Simulation summary

| crystal | symmetry | case | theory | volume per atom [Å³ per atom] | experiment |
|---|---|---|---|---|---|
| Mo2SSe2Te | P3m1 | - | MACE-MPA-0+D3(BJ) (machine-learned potential) | 20.5 | - |
| AgIn2 | I4/mmm | at 2 GPa | SevenNet-0 (machine-learned potential) | 22.3 | AgIn2 (I4/mcm) at ambient pressure: volume = 22.17 Å³/atom (diffraction) |
| rhombohedral Bi3SbTe6 | R3m | -0.5% (0001) biaxial strain | r2SCAN+D3(BJ) | 34.2 | - |
| hexagonal ordered W0.5Mo0.5Se2 | P-6m2 | -3.6% (0001) biaxial strain | rev-vdW-DF2 | 19.4 | - |